Calculated properties

MACE-MPA-0 (machine-learned potential) gives orthorhombic GeNi [Pnma] (-3% biaxial strain in the (001) plane) a lowest optical phonon at the zone centre (negative if imaginary) of 92.01 cm⁻¹. r2SCAN+rVV10 predicts that Mo3S6Te2W [P3m1] (+1.2% biaxial strain in the (0001) plane) has a lattice constant a of 3.298 Å, a lattice constant c of 25.71 Å, a density of 6.303 g/cm³, a mean distance to the nearest neighbour of 2.473 Å, a shortest distance from S to its first shell of neighbours of 2.416 Å and a longest distance from S to its first shell of neighbours of 2.435 Å. Experimentally, ScPt2Sn (Fm-3m) has a volume of 17.28 Å³/atom (diffraction). DFT (LDA) gives ScPt2Sn [P4/mmm] a volume of 17.1 Å³ per atom. DFT (r2SCAN) gives AgH6Rb2Rh [P-3m1] (remark: without LO-TO splitting) a top optical phonon of 1828 cm⁻¹. DFT (PBEsol) predicts that CdO2Sr [R-3m] has a bulk modulus of 115 GPa. PET-OMat-S (machine-learned potential) predicts that PtTiZr [P4/nmm] has a lowest optical phonon at the zone centre (negative if imaginary) of 68.58 cm⁻¹. HSEsol predicts that As2Fe2O7 [C2/m] (on the lattice of Fe2P2O7) has a net moment of 0.73 μB per atom. r2SCANh gives Hg2SSe [Cmmm] a volume of 28.9 Å³ per atom.